HSE06@PBE predicts that a (110)-oriented film of lead selenide (about 9 Å thick, with Sn for the outermost Pb) has an electron affinity of 3.84 eV.

DFT (PBEsol) predicts that the (110) surface of YScN₂ [P4/mmm, no. 123] (7.0 Å film) has an electron affinity of 3.13 eV.

DFT (PBEsol) gives the (010) surface of In₄GaP₄As [Cm, no. 8] (8.2 Å film) an electron affinity of 4.01 eV.

DFT (r2SCAN) predicts that a (001)-oriented film of silver chloride (about 11 Å thick, with Na for the outermost Ag) has an electron affinity of 2.65 eV.

HSE06@PBE predicts that a sheet of GaTeCl [Pnnm] (3 layers) has an electron affinity of 4.07 eV.

LDA+SOC gives the (001) surface of rock-salt sodium bromide [Fm-3m, no. 225] (12.1 Å film) an electron affinity of 2.73 eV. Experimentally, NaBr (Fm-3m) has an electron affinity of 0.4 eV (experimental parameter quoted from the review by Poole et al.).

DFT (PBE) gives a sheet of InGaSe2 [R3m] (2 layers) (remark: doubtful) an electron affinity of 4.72 eV.

hybrid DFT (HSE06) predicts that the (11-20) surface of LiNbO2 [P63/mmc] (5.7 Å film) has an electron affinity of 2.38 eV.

DFT (r2SCAN) predicts that the (11-20) surface of BeZn₂S₂Se [P3m1, no. 156] (7.5 Å film) has an electron affinity of 3.01 eV.

HSE06@PBE gives the (010) surface of InGaAlN₃ [Cm, no. 8] (9.8 Å film) an electron affinity of 3.74 eV.

PBE0@PBE predicts that the (100) surface of HfGeO4 [Cmmm] (12.9 Å film) has an electron affinity of 5.73 eV.

PBE+D3(BJ) predicts that the (11-20) surface of Mg₅S₃Se₂ [R3m, no. 160] (4.1 Å film) has an electron affinity of 3.02 eV.